First-principles data

C10H12N2 (space group Cc) was studied in SCAN+rVV10, where its cell volume per atom equals 8.3 A^3/atom. In experiments on it, the volume is 8.86 Å³/atom (100 K, diffraction). In6WO12 (space group R-3) was studied in PET-OMAD-S (machine-learned potential), where its cell volume per atom equals 12.4 A^3/atom. Experiment gives it a volume of 12.19 Å³/atom (diffraction). Within PBEsol+D4, CmS2 (space group P2_1/m) (ε_[001] = +0.8%, uniaxial) is found to have a cell volume per atom of 19.0 A^3/atom. Within DFT (PBEsol), SnZr4InN4 (space group Cm) is found to have a cell volume per atom of 15.7 A^3/atom. Within SevenNet-l3i5 (machine-learned potential), AuTaS3 (space group Cmcm) (at 16 GPa) is found to have a cell volume per atom of 16.5 A^3/atom. Within r²SCAN+rVV10, Si2CN4 (space group Aea2) (ε_[010] = +0.5%, uniaxial) is found to have a cell volume per atom of 13.1 A^3/atom. CoAu2Ni2 (space group I4mm) was studied in EAM (force field), where its cell volume per atom equals 13.4 A^3/atom. Sr2AsBr (space group R-3m) was studied in HISS, where its cell volume per atom equals 33.2 A^3/atom. AlPt4Nb2Ti (space group R-3m) was studied in HSE06 hybrid DFT, where its cell volume per atom equals 15.9 A^3/atom. Within optB88-vdW, chalcopyrite CdGeP2 is found to have a cell volume per atom of 23.6 A^3/atom. As measured, it has a volume of 22.15 Å³/atom (diffraction). Within HSE06+D3, C6N6O3 (space group P2_1) (at 4 gigapascals) (remark: doubtful: it relaxed to a cell whose proportions differ from the given one's by over 8%) is found to have a cell volume per atom of 10.9 A^3/atom. InPt2 (space group P6_3/mmc) ((0001) biaxial strain, ε = +2%) was studied in MACE-MPA-0 (machine-learned potential), where its cell volume per atom equals 17.7 A^3/atom. Fe2SrSe4 (space group I4/m) ((001) biaxial strain, ε = +2.4%) was studied in DFT (PBEsol), where its cell volume per atom equals 22.0 A^3/atom. Within DFT (PBEsol), TiZrSr2O6 (space group P2_1/c) is found to have a cell volume per atom of 12.7 A^3/atom. Sn2V2SSe7 (space group P3m1) was studied in rev-vdW-DF2, where its cell volume per atom equals 21.9 A^3/atom. Within r2SCAN meta-GGA, Pb3CdZr5 (space group P6_3/mcm) ((0001) biaxial strain, ε = -1%) is found to have a cell volume per atom of 22.4 A^3/atom.